1. ScFeLa2Se6 [Fm-3m, cubic], lattice fixed to that of La2FeAlSe6: PBEsol (remark: doubtful) largest spin moment on one atom 0.868 μB
2. InCuRbF6 [P312, trigonal]: r²SCAN largest spin moment on one atom 0.781 μB
3. TiSc2SbO6 [R3, rhombohedral]: LDA largest spin moment on one atom 0.620 μB
4. ZrFeBiSrO6 [R3, rhombohedral]: LDA+U (remark: not the ground state) largest spin moment on one atom 4.122 μB
5. MnGeO2 [Cmc21, orthorhombic], (010) biaxial strain, ε = +2%: mBJ largest spin moment on one atom 4.365 μB
6. SnFeLaSrO6 [Pc, monoclinic]: MS0 (remark: not the ground state) largest spin moment on one atom 4.143 μB
7. FeCuO2 [C2/m, monoclinic]: LDA+U largest spin moment on one atom 4.122 μB [lab value: ordered moment = 4.17 μB (for Fe, 4 K, neutron powder diffraction)]
8. C10H24Cu2N4O8 [P-1, triclinic], pressure: 2 GPa: HSE06+D3(BJ) (remark: not the ground state) largest spin moment on one atom 0.721 μB
9. V2CuO6 [P-1, triclinic], uniaxial strain ∥ [001]: +2%, transverse dimensions constant: HISS largest spin moment on one atom 0.804 μB [lab value: V2CuO6 (P-1): ordered moment = 0.72 μB (for Cu, assuming one of two possible magnetic structures, extrapolated to 0 K, by neutron diffraction, on a powder)]
10. CrCu4Te3Se [Cm, monoclinic]: HSE06 largest spin moment on one atom 3.456 μB
11. FeRbI3 [P63/mmc, hexagonal], up-up-down-down spin configuration: r²SCAN largest spin moment on one atom 3.364 μB, energy relative to the parallel start -20.01 meV per Fe atom
12. C30H16N9 [P-1, triclinic], pressure: 1 GPa: HSE06+D3(BJ) largest spin moment on one atom 0.093 μB
13. CuSr2F6 [Cmce, orthorhombic], -1% axial strain in the [100] direction: r²SCAN largest spin moment on one atom 0.748 μB, energy relative to the unstrained cell 0.558 meV/atom, uniaxial stress, positive in tension -0.994 GPa
14. ordered Cd2Mn3Te0.5S1.5Se3 [Pm, monoclinic]: PBEsol largest spin moment on one atom 4.315 μB
15. NiSeO4 [Cmcm, orthorhombic]: PBEsol+SOC (remark: not the ground state) largest spin moment on one atom 1.589 μB, largest orbital moment on one atom, in size 0.167 μB
16. PbNiTi [F-43m, cubic], lattice fixed to that of TiPtPb: SCAN+rVV10 largest spin moment on one atom 0.000 μB
17. HoSb2O4Cl [P4/mmm, tetragonal]: TASK largest spin moment on one atom 3.854 μB
18. CoVSb [F-43m, cubic], up-up-down-down spin configuration: MGGAC largest spin moment on one atom 1.590 μB
19. U3O8 [P-31m, trigonal], strained +3.6% in shear between [1-100] and [11-20]: PBEsol largest spin moment on one atom 0.751 μB, energy relative to the unstrained cell 3.967 meV/atom, shear stress 2.669 GPa
20. SnMn2ZnO6 [R3, rhombohedral], FM spin arrangement: mTASK largest spin moment on one atom 4.426 μB
21. K2PbMnV2O8 [P-3m1], on the lattice of K2BaMnV2O8: r²SCAN largest spin moment on one atom 4.482 μB
22. RbH3Cu2S2O10 [C2/m], on the lattice of KH3Cu2S2O10: B3PW91 largest spin moment on one atom 0.752 μB
23. Li2CrF4 [C2/m]: PBEsol largest spin moment on one atom 3.564 μB
24. TaCr3Ag2S8 [R-3m, rhombohedral], 120-degree spin ordering: PBEsol largest spin moment on one atom 2.679 μB, energy relative to the parallel start 27.18 meV per Cr atom, density of states within about 0.4 eV of the Fermi level 0.219 states/eV per atom